Computed values

Al2B3N5 (space group I-4m2) by PBEsol -> cell volume per atom 8 Å^3/atom
TiW6 (space group R-3m) by r2SCAN+D3(BJ)-ATM -> cell volume per atom 16 Å^3/atom
Pb2Si (space group P3m1) by WC -> cell volume per atom 33 Å^3/atom
GaSnSe3 (space group P-31m) by HSE06+D3(BJ) -> cell volume per atom 24 Å^3/atom
B3GaN4 (space group P3m1) by r2SCAN -> cell volume per atom 7 Å^3/atom
ordered Ge0.25Si0.75 (space group P3m1) by LDA -> cell volume per atom 20 Å^3/atom
Y2LuAuZn2 (space group P-3m1) by LDA+U -> cell volume per atom 21 Å^3/atom
Mg3HgS4 (space group P-43m), +2% biaxial strain in the (110) plane by MACE-MPA-0 (machine-learned potential) -> cell volume per atom 25 Å^3/atom
Cd4SSeTe2 (space group P3m1) by Stillinger-Weber (force field) -> cell volume per atom 30 Å^3/atom
Ti6HfSiC4 (space group P-6m2) by PET-MAD-S 1.6 (machine-learned potential) -> cell volume per atom 13 Å^3/atom
KHS (space group R3m) by SevenNet-0 (machine-learned potential) -> cell volume per atom 24 Å^3/atom
gamma′-GaSe, ε_biax = -1.5% in the (0001) plane by r2SCAN+D3(BJ) -> cell volume per atom 24 Å^3/atom; vs observed: unstrained GaSe (P63/mmc): volume 24.13 Å³/atom (diffraction)
Zr3S5Te (space group P3m1), under 1.5 GPa by rVV10 -> cell volume per atom 23 Å^3/atom
Hf2GaN (space group R3m), at 10 GPa by optB88-vdW -> cell volume per atom 15 Å^3/atom
Sr2AgGa (space group P4/mmm) by MS2 -> cell volume per atom 29 Å^3/atom
Cd3Cu (space group Pmm2) by SOGGA -> cell volume per atom 18 Å^3/atom